Simulation summary

* GeSc2Se2Te2 (I-4m2), -1.6% isotropic strain within the (001) plane: LDA volume 24 Å3/atom
* Zn2SSe (P3m1), +2% isotropic strain within the (0001) plane: r²SCAN volume 22 Å3/atom
* alpha-FeSi2: r²SCAN volume 12 Å3/atom [expt.: volume = 12.88 Å³/atom (diffraction)]
* Sr2ScBiO6 (P4/mmm): SevenNet-l3i5+D3(BJ) (machine-learned potential) volume 14 Å3/atom
* TaNbCN (P3m1): PET-OMAD-S (machine-learned potential) volume 11 Å3/atom
* stannite Cu2FeSnS4, ε_[110] = +1.5%, uniaxial: LDA volume 19 Å3/atom [expt.: unstrained Cu2FeSnS4 (I-42m): volume = 19.91 Å³/atom (diffraction)]
* MoReS4 (P-6m2): rev-vdW-DF2 volume 18 Å3/atom
* HfZrGe2O8 (I-4), +3% isotropic strain within the (100) plane: MACE-MPA-0 (machine-learned potential) volume 11 Å3/atom
* Ba2SnTiO6 (P4/mmm): PBEsol volume 13 Å3/atom
* CoFe3B4 (Pm), -3.6% biaxial strain in the (010) plane: PBE volume 8 Å3/atom
* Na5Cl4Br (R-3m): PET-OMat-S (machine-learned potential) volume 24 Å3/atom
* 3R-TaS2, under 0.5 GPa: rev-vdW-DF2 volume 19 Å3/atom [expt.: TaS2 (Fmm2) at ambient pressure: volume = 35.06 Å³/atom (diffraction)]
* ZnGeNAs (P3m1), under 5 GPa: PBEsol volume 16 Å3/atom
* LaNi2SnSi (I4mm): PBE volume 19 Å3/atom
* CdSn2Se2Te (Imm2): MACE-MPA-0 (machine-learned potential) volume 28 Å3/atom
* BaVO2S (Pmm2): MACE-MPA-0 (machine-learned potential) (remark: doubtful: it relaxed to a cell whose proportions differ from the given one's by over 8%) volume 18 Å3/atom
* cubic Li3Bi (Fm-3m): PBE volume 19 Å3/atom
* 4H-SnS2: r²SCAN+rVV10 volume 23 Å3/atom
* MgSnO2 (P3m1): MACE-MPA-0 (machine-learned potential) (remark: doubtful: it relaxed to a cell whose proportions differ from the given one's by over 8%) volume 17 Å3/atom
* Ga2CO (P3m1): SevenNet-0 (machine-learned potential) volume 13 Å3/atom
* M-type LuTaO4 (C2/c): PET-MAD-S 1.6 (machine-learned potential) volume 12 Å3/atom [expt.: LuTaO4 (P2/c): volume = 11.92 Å³/atom (diffraction)]
* Pt2CuAl (P4/mmm), ε_[110] = -1.5%, uniaxial: PBEsol volume 14 Å3/atom
* TaNbC2 (P-6m2): MACE-MPA-0 (machine-learned potential) volume 13 Å3/atom
* MnP-type NiSi, +1% isotropic strain within the (001) plane: PBE volume 12 Å3/atom [expt.: unstrained NiSi (Pnma): volume = 12.09 Å³/atom (diffraction)]